First-principles data

## ScIn3O6 in R3
DFT (PBEsol) results
total (electronic + ionic) dielectric constant: 14

## CdTe, substitutional arsenic impurity at the tellurium site (As_Te), 1 in every 16 substituted
DFT (PBEsol) results
lattice constant a: 6.458 Å
doped-site bond distance d_avg, averaged over the 4 nearest neighbours: 2.578 Å
atomic volume change ΔΩ/Ω_0: -1.563 %

## LuInO3 in R-3
DFT (PBEsol) results
formation energy: -2.6 eV per atom

## (0001)-oriented α-quartz SiO2 surface, 9.1 Å thick film
DFT (LDA) results
remark: doubtful: it includes the strain energy of another functional's geometry
surface energy: 2.6 J m⁻²
measured: SiO2 (quartz, P3121): mean surface energy = 0.78 J/m² (powder)

## Pt2S2SeTe in Pm, substitutional iodine impurity at the tellurium site (I_Te), 1 in every 4 substituted
r2SCAN+rVV10 results
average DOS within approximately ±0.4 eV of the Fermi level: 0.266 states/eV per atom

## B2 PdAl in Pm-3m, (110) surface, 10.8 Å film
DFT (PBEsol) results
surface energy: 1.4 J m⁻²

## BiCuSeO in P4/nmm
MACE-MPA-0+D3(BJ) (machine-learned potential) results
formation energy: -0.8 eV per atom

## (001)-oriented rock salt LiBr surface in Fm-3m, 8.1 Å thick film
HSE06@PBE results
calculated direct band gap: 6.102 eV
measured: bulk LiBr (Fm-3m): optical gap = 7.2 eV (lowest absorption peak)

## (100)-oriented LiAgF2 surface in Pmn2_1, 4.7 Å thick film
rSCAN results
electron affinity (EA): 4.0 eV

## AlB2-type YB2 in P6/mmm
TPSS results
average DOS within approximately ±0.4 eV of the Fermi level: 0.332 states/eV per atom

## GeSnO4 in Cmmm, (100) surface, 6.5 Å film
HSE06@PBE results
electron affinity (EA): 7.0 eV

## WSSe, Cl substituting for S in a sheet, 1 in 12
DFT (PBE) results
remark: doubtful
E_vac − E_F: 3.6 eV